Simulation summary

Crystal	Space group	Theory	Result	experimental value
lithium titanium sulfide (LiTi₃S₆)	P-3m1	r2SCAN+rVV10	real part ε1 of the complex permittivity for 633 nm light 8.5; optical dielectric constant (imaginary part, 633 nm) 15	-
RbVCl2F	P4/mmm	r2SCAN+U	distance to the convex hull 52 meV/atom; mass per unit volume 3.48 g/cm^3	-
CHF₂KO₄S₂	P2₁/c	r2SCAN+rVV10	atomic volume 14 Å^3/atom	volume 14.41 Å³/atom (294 K, diffraction)
C₈H₁₀FN₃O₅	P2₁	r2SCAN+rVV10	n-type DOS effective mass 9.9 m0; effective density of states for electrons at T = 300 K 7.8e+20 cm⁻³; gap to the next-higher conduction band 0.00 eV; mh* 15 m0; density-of-states mass md* for holes 15 m0; Nv at 300 K 1.5e+21 cm⁻³	-
rubidium thorium bromide (Rb₃ThBr₇)	Cm	r2SCAN+rVV10	distance to the convex hull 52 meV/atom; E_coh 3.73 eV per atom; mass per unit volume 4.05 g/cm^3; SOC-corrected formation energy -1.976 eV per atom	-
CaCu9Al4	I4/mcm	DFT-r2SCAN	resistivity–mean free path product along the worst axis 15.0 ×10⁻¹⁶ Ω m²	-
Y₂Pd₂In intermetallic	P4/mbm	DFT-r2SCAN	bulk modulus K 92 GPa	-
calcium yttrium telluride (CaY₂Te₃)	Immm	r2SCAN+rVV10	Vzz(Ca) -0.40 ×10²¹ V/m²; EFG asymmetry (Ca) 0.20; magnitude of CQ(Ca) 0.395 MHz; highest-frequency Ca NQR line 0.084 MHz; Vzz(Y) 0.73 ×10²¹ V/m²; EFG asymmetry (Y) 0.51	-
Pb₂PdNiSc₂Li₂	P-4m2	DFT-r2SCAN	shortest Li–Pb bond length 2.77 Å; shortest Ni–Pb bond length 2.77 Å; shortest Li–Sc bond length 2.79 Å; shortest Sc–Pd bond length 2.83 Å	-
tantalum niobium vanadium oxide (TaNbV₂O₆)	R3	r2SCAN+U shifted to the HSE06 gap	computed absorption onset energy minus bandgap 0.17 eV; direct optical absorption onset E_onset at 10 μm⁻¹ 1.78 eV; direct absorption coefficient at 589 nm 7.6 per μm; ideal solar cell efficiency for a 0.5 μm thick absorber with direct absorption only 27.4 %	-
NiCoCrO4	P41	r2SCAN+U	Nv at 300 K 4.5e+20 cm⁻³; energy offset ΔE to the next same-spin valence band 0.00 eV; absolute energy difference between the majority- and minority-spin VBMs 0.65 eV	-
cesium uranium fluoride (CsUF₆)	R-3	r2SCAN+U	distance to the convex hull 0.0 meV/atom; mass per unit volume 5.23 g/cm^3	-